Computed values

TiO2(B) was studied in LDA, where its theoretical lowest direct band-gap energy E_dir equals 2.989 eV. In the lab, TiO2 (anatase, I41/amd) shows a smallest direct gap of 3.98 eV (experiment quoted from earlier work).

Within HSE06, trigonal BAlAsN in P3m1 is found to have a theoretical lowest direct band-gap energy E_dir of 1.215 eV.

Within HSE03, a sheet of Zr3Se5S (on the lattice of Sn3Se5S) is found to have a theoretical lowest direct band-gap energy E_dir of 1.865 eV.

Within GW (G₀W₀@PBE), tetragonal BiBaO2Br in I4mm (+2% uniaxial strain along [110]) is found to have a theoretical lowest direct band-gap energy E_dir of 3.067 eV.

Within PBEsol, orthorhombic ZnNaHBr2 in Pmmm (at 10 GPa) is found to have a theoretical lowest direct band-gap energy E_dir of 2.252 eV.

A nanosheet of gallium selenide (GaSe) was studied in PBE, where its theoretical lowest direct band-gap energy E_dir equals 1.923 eV.

Within HSE03, wurtzite LiI (-2.25% biaxial strain in the (0001) plane) is found to have a theoretical lowest direct band-gap energy E_dir of 5.262 eV. When LiI (P63mc) is measured, the optical gap is 6.12 eV (film, exciton spectrum).

Within HSE06@PBE, α-quartz SiO2 in P3221 is found to have a theoretical lowest direct band-gap energy E_dir of 7.968 eV. When SiO2 (P42/mnm) is measured, the optical gap is 8.75 eV (single crystal, 290 K, optical absorption threshold).

Within PBE0, cuprite Cu2O (+1.5% biaxial strain in the (001) plane, other dimensions held) is found to have a theoretical lowest direct band-gap energy E_dir of 2.758 eV. Measurements on unstrained Cu2O (Pn-3m) find a band gap of 2.16 eV.

cubic aluminum nitride (AlN) in F-43m (at 3 GPa) was studied in GW (G₀W₀@PBEsol), where its theoretical lowest direct band-gap energy E_dir equals 5.749 eV. Experiment gives AlN (F-43m) a smallest direct gap of 5.93 eV (film, spectroscopic ellipsometry).

Within HSE06@PBE, a nanosheet of PtSn2S2Se4 (+0.8% biaxial strain in its plane) is found to have a theoretical lowest direct band-gap energy E_dir of 1.936 eV.

Within PBEsol, tetragonal aluminum tantalum oxide (AlTaO4) in P-4m2 is found to have a theoretical lowest direct band-gap energy E_dir of 2.916 eV.

Within PBE+D3(BJ), SnO in Pmn21 (-0.5% uniaxial strain along [001]) is found to have a theoretical lowest direct band-gap energy E_dir of 1.865 eV. Experimentally, unstrained SnO (P4/nmm) has a smallest direct gap of 2.5 eV.

trigonal copper scandium gallium oxide (Cu2ScGaO4) in P-3m1 (at 3 GPa) was studied in LDA+SOC, where its theoretical lowest direct band-gap energy E_dir equals 1.603 eV.

trigonal SiGe in P3m1 (-0.75% uniaxial strain along [0001]) was studied in PW91, where its theoretical lowest direct band-gap energy E_dir equals 0.214 eV.

KF in Fm-3m was studied in LDA, where its theoretical lowest direct band-gap energy E_dir equals 5.930 eV. Measurements on it find a band gap of 11.0 eV (rock-salt, approximate).